Computed values

[r²SCAN+rVV10] tetragonal KSbTe (#129): volume = 35.6 Å³/atom
[HSE06 hybrid DFT] SnGe2O6 (P-31m): volume = 10.1 Å³/atom
[r2SCAN meta-GGA] orthorhombic BaPt (#63): volume = 29.6 Å³/atom; vs experiment: BaPt (P63/mmc): volume 30.01 Å³/atom (293 K, diffraction)
[r2SCAN meta-GGA] cubic Al7Si (#225): volume = 15.6 Å³/atom
[HSE06 hybrid DFT] ThO2 (Fm-3m): volume = 14.5 Å³/atom; vs experiment: volume 14.57 Å³/atom (diffraction)
[r2SCAN meta-GGA] tetragonal SrCdF4 (#123): volume = 14.5 Å³/atom
[r²SCAN+rVV10] CaBiI (C2/m): volume = 38.3 Å³/atom
[r2SCAN meta-GGA] trigonal BaAlSiH (#156): volume = 21.2 Å³/atom
[r2SCAN meta-GGA] tetragonal BaRuB (#129), non-spin-polarized: volume = 26.8 Å³/atom
[r2SCAN meta-GGA] CsNdNb2O7 (Pmc21): volume = 15.3 Å³/atom; vs experiment: volume 15.13 Å³/atom (diffraction)
[r2SCAN meta-GGA] Ca2TlN (Cmcm): volume = 22.1 Å³/atom
[HSE06 hybrid DFT] orthorhombic Li3AgSe2 (#72): volume = 19.8 Å³/atom